First-principles data

Formula	Symmetry	System	Method	Remark	Result	experiment
GaZnCo2	I4/mmm, #139	-	r2SCAN+DMFT at 600 K with a fixed double counting	with mostly assumed scattering	κe(600 K) from paramagnetic DMFT 41.0 W m-1 K-1	-
half-Heusler RuNbSb	F-43m, #216	(110) slab	r²SCAN	-	surface formation energy 2.0 J/m^2	-
Ta2ZnSr3O9	P-3m1, #164	gap: own	r2SCAN, with independent particles	-	maximum principal long-wavelength index of refraction 2.09; effective single-oscillator energy 8.2 eV	-
K2HfF6	C2/c	-	r2SCAN0	-	static relative permittivity 7	-
In3MgSc4	I4/mmm, #139	(211) slab	r2SCAN+rVV10	-	surface formation energy 1.4 J/m^2	-
pyrite-type MgSe2	-	-	Boltzmann equation in r2SCAN	-	relative coherence contribution to the lattice thermal conductivity at room temperature (BTE, r2SCAN) 2.39 %; r2SCAN Boltzmann-transport lattice thermal conductivity anisotropy (highest/lowest direction) at room temperature 1.00; minimum over directions of the lattice thermal conductivity κl at room temperature from r2SCAN Boltzmann transport 6.41 W m-1 K-1; r2SCAN BTE mode-averaged phonon linewidth normalized by frequency at room temperature 1.25 %; κl,avg at room temperature (r²SCAN) 6.4 W m-1 K-1	-
Cu2GaAlTe4	I-4	-	HSEsol	-	calculated E_gap 1.6 eV	Cu2GaAlTe4 (alloy, I-42d): band gap 1.42 eV (nanostructure)
monoclinic Ga2O3	-	-	r²SCAN	-	net spin moment 0.0 μB per atom	-
ordered Ga0.5Al0.5Sb0.5As0.5	R3m, #160	-	r2SCAN+rVV10	-	formation energy from the elements -0.3 eV/atom	-
Hf4N3	R-3m, #166	spin-orbit: if heavy	the Boltzmann equation for a metal (r2SCAN, scaled by Ziman's formula, with PBEsol's spin-orbit correction)	-	Ziman resistivity ρe-ph at T = 77 K (r²SCAN plus SOC correction, if any) 4.32 μΩ cm	-
Tb3FeB7	Cmcm	-	r²SCAN	-	formation energy from the elements -0.6 eV/atom	-
Al2MoO6	P42/mnm	-	HSE06, with r2SCAN's spin-orbit correction	-	calculated energy gap of the photodiode's absorbing layer 2.21 eV	-
ZnMg2LaP3	P63/mmc, #194	-	AMSET without the carriers' screening of phonons (r2SCAN's bands fitted to HSE06's, with spin-orbit coupling)	-	relative contribution of polar optical phonons to hole scattering in the pure crystal at 600 K 96 %; ratio of the maximum p-type power factor along the best axis to the worst-axis power factor at the same carrier concentration (AMSET, 600 K) 65.8; p-type PF_max (AMSET, best axis, 600 K) 12.2 μW/(cm K²); electrical conductivity σ computed with AMSET for 10¹⁹ cm⁻³ hole doping at 600 K 18 S/cm; hole mobility at p = 10¹⁹ cm⁻³ and 600 K (AMSET) 11 cm2/V·s	-
Th3Y	Pm-3m, #221	-	r2SCAN+rVV10, from the optical spectrum	-	plasma frequency of the conduction electrons 4.97 eV	-
211 MAX phase AlNb2C	-	(10-11) slab	r²SCAN	-	surface formation energy 2.4 J/m^2	-
ScTiN2	R-3m	-	GGA-PBEsol	-	volume per atom 10 Å³ per atom	-